DFT results

| Formula | Symmetry | System | measured | Functional | Remark | Volume [Å3/atom] |
|---|---|---|---|---|---|---|
| Mo₂Ru₅Co | Amm2 | +1% biaxial strain in the (010) plane | - | DFT-PBE | - | 14 |
| ZrSi5C3Ge3 | P3m1 | - | - | SevenNet-0 (machine-learned potential) | - | 16 |
| BiSb₃Se₄Te₂ | Pm | +0.8% biaxial strain in the (001) plane | - | PBE+D3(BJ) | - | 29 |
| Ca2LaFeO6 | R-3 | - | - | DFT-PBE | - | 14 |
| RuIr | P6̄m2 | -3.6% biaxial strain in the (0001) plane | - | DFT-PBEsol | - | 13 |
| GaB₃N₂P₂ | Pmm2 | - | - | GFN1-xTB (tight binding) | doubtful: it relaxed to a cell whose proportions differ from the given one's by over 8% | 15 |
| TlInP₂ | R3m | -2% biaxial strain in the (11-20) plane | - | DFT-PBE | - | 27 |
| Sr₄V₆O₁₃ | I4̄3m | - | - | PBE+U | - | 19 |
| ordered Zn₀.₅Hg₀.₅Se₀.₂₅S₀.₂₅Te₀.₅ | Pmm2 | - | - | DFT-PBEsol | - | 27 |
| TaMo₃Se₈ | P6̄m2 | +1.6% biaxial strain in the (0001) plane | - | PBE+D3(BJ) | - | 21 |
| GeZr₂O₆ | C2 | +1.5% uniaxial strain along [001] | - | DFT-PBE | - | 22 |
| SnCO₄ | Cc | -2% biaxial strain in the (001) plane | - | DFT-PBEsol | - | 12 |
| Al₃PAs₂ | Imm2 | +1% uniaxial strain along [010] | - | GFN1-xTB (tight binding) | - | 22 |
| antiperovskite Ti3InC | Pm-3m | - | - | MACE-MPA-0 (machine-learned potential) | - | 15 |
| Ni₅Cu₃In₄ | P3m1 | +2% uniaxial strain along [0001] | - | SevenNet-0 (machine-learned potential) | - | 14 |
| TiN | - | - | volume 9.51 Å³/atom (diffraction) | revPBE | - | 10 |
| NaCuClI | P4/mmm | - | - | DFT-PBEsol | - | 23 |
| ordered WS₀.₅Se₁.₅ | P3m1 | - | - | rev-vdW-DF2 | - | 20 |
| CaCdSn | P6̄2m | - | - | PET-OMat-S (machine-learned potential) | - | 27 |
| WSeTe | Pm | +1% biaxial strain in the (001) plane | - | optB88-vdW | - | 25 |
| Mg₁₄AlSb | P6̄m2 | -3.6% biaxial strain in the (10-10) plane | - | DFT-PBE | - | 22 |
| PtBrCl | Cc | - | - | rev-vdW-DF2 | - | 25 |
| ZrMoCN | P3m1 | +3% uniaxial strain along [0001] | - | DFT (LDA) | - | 11 |
| YSc₄In₃N₈ | Pm | +1% biaxial strain in the (001) plane | - | MACE-MPA-0 (machine-learned potential) | - | 13 |